DFT results

With PBE, we obtain for B2 TiCo (space group Pm-3m) (-1.5% uniaxial strain along [111]) (remark: doubtful) an atomic volume of 13.0 Å3/atom.
Calculations on Li2TaNbO6 (space group Pmm2) with PBE yield an atomic volume of 12.7 Å3/atom.
Calculations on TlInAsBr (space group No. 69) ((100)-plane biaxial strain: -2%) with PBE yield an atomic volume of 30.6 Å3/atom.
With SevenNet-l3i5 (machine-learned potential), we obtain for Sr2TiSnO6 (space group No. 225) an atomic volume of 13.1 Å3/atom.
With PET-OMAD-S (machine-learned potential), we obtain for ordered Cd0.8Hg0.2S (space group No. 156) (P3m1 configuration, 20% heteroatomic pairs) an atomic volume of 24.9 Å3/atom.
With CHGNet 0.3.0 (machine-learned potential), we obtain for Ca2Bi (space group No. 139) an atomic volume of 34.4 Å3/atom. When it is measured, the volume is 30.71 Å³/atom (diffraction).
With PBEsol, we obtain for In2GaAs3 (space group No. 156) ((0001)-plane biaxial strain: +3%) an atomic volume of 27.5 Å3/atom.
Calculations on Mn2OSe (space group No. 187) (at 6 gigapascals) with PET-OMat-S (machine-learned potential) yield an atomic volume of 16.3 Å3/atom.
With PET-MAD-S 1.6 (machine-learned potential), we obtain for antifluorite Li2Te (space group Fm-3m) (+1.5% uniaxial strain along [001]) an atomic volume of 23.0 Å3/atom. As measured, unstrained Li2Te (Fm-3m) has a volume of 22.93 Å³/atom (diffraction).
With WC, we obtain for Rb2LiLuCl6 (space group R-3m) an atomic volume of 27.1 Å3/atom.
Calculations on SrCo9Ge4 (space group I4/mcm) with PBE yield an atomic volume of 13.3 Å3/atom.
With SevenNet-0 (machine-learned potential), we obtain for ZnPtF6 (space group No. 166) an atomic volume of 19.6 Å3/atom. Measurements on ZnPtF6 (R-3) find a volume of 12.37 Å³/atom (diffraction).
Calculations on Y2InN3 (space group No. 12) with PBEsol yield an atomic volume of 13.7 Å3/atom.
Calculations on SnSi4 (space group C2) with GFN1-xTB (tight binding) yield an atomic volume of 23.5 Å3/atom.
Calculations on InGa2AlO6 (space group No. 146) (uniaxial [1-100] strain of -4.5%) with MACE-MPA-0 (machine-learned potential) yield an atomic volume of 10.2 Å3/atom.
Calculations on Ga2Al2SiO8 (space group Cm) (+0.75% biaxial strain in the (001) plane) with PBEsol yield an atomic volume of 10.2 Å3/atom.
With TPSS, we obtain for Hf4CN3 (space group No. 221) an atomic volume of 11.8 Å3/atom.
Calculations on ordered Sn0.5Ge0.5 (space group No. 119) (at 2 gigapascals) with PBEsol+SOC yield an atomic volume of 22.1 Å3/atom.
With LDA, we obtain for InGaPSb (space group No. 25) an atomic volume of 26.1 Å3/atom.
With PBE, we obtain for InAlPSb (space group No. 160) an atomic volume of 28.2 Å3/atom.
With LDA, we obtain for MoWO6 (space group P4/mmm) an atomic volume of 13.4 Å3/atom.
With rev-vdW-DF2, we obtain for W2Mo2SeTe7 (space group No. 156) an atomic volume of 24.8 Å3/atom.
With PBEsol, we obtain for In3AuSn (space group Cm) (-2.4% biaxial strain in the (001) plane) an atomic volume of 23.6 Å3/atom.
With PBEsol, we obtain for NaMgNdHg (space group No. 216) (uniaxial [001] strain of -2%) (remark: not the ground state) an atomic volume of 26.0 Å3/atom.